Computed values

cubic SrTiO3 (space group Pm-3m)
functional: CHGNet 0.3.0 (machine-learned potential)
average volume per atom: 12.3 A^3/atom
experiment: volume = 11.91 Å³/atom (diffraction)

L12 Ag3Au (space group Pm-3m)
functional: DFT (PBE)
formation energy: -0.05 eV/atom

InAg2Mg (space group #225), at the lattice parameters of LiAg2In
functional: DFT (PBE)
electronic density of states near the Fermi level (within about 0.2 eV): 0.198 states/eV per atom
average vF: 14.59 10⁵ m/s

NbC (space group P-6m2)
functional: PET-OMAD-S (machine-learned potential)
minimum optical phonon frequency ω_min at the Γ point (imaginary modes negative): 440.0 1/cm

Nb2CaPbO6 (space group #123)
functional: MACE-MPA-0 (machine-learned potential)
Hill shear modulus: 50.70 GPa
Young's modulus (Voigt–Reuss–Hill average): 138.4 GPa
elastic constant C11: 306.6 GPa
elastic constant C12: 115.3 GPa
elastic constant C13: 101.9 GPa
elastic constant C33: 293.4 GPa

AlGaO3 (space group #221)
functional: DFT (PBE)
crystal density: 4.845 g/cm^3
average distance from each atom to its closest neighbor: 1.989 angstrom
cell length a: 3.674 angstrom
average distance from the Ga site to its 12 nearest neighbors: 2.598 angstrom

CuFeSe2 (space group P3m1), +0.75% biaxial strain in the (0001) plane
functional: DFT-LDA
magnetization M: 0.92 μ_B/atom

BiSbI6, sheet
functional: HSE06 hybrid DFT
ionization energy: 6.65 eV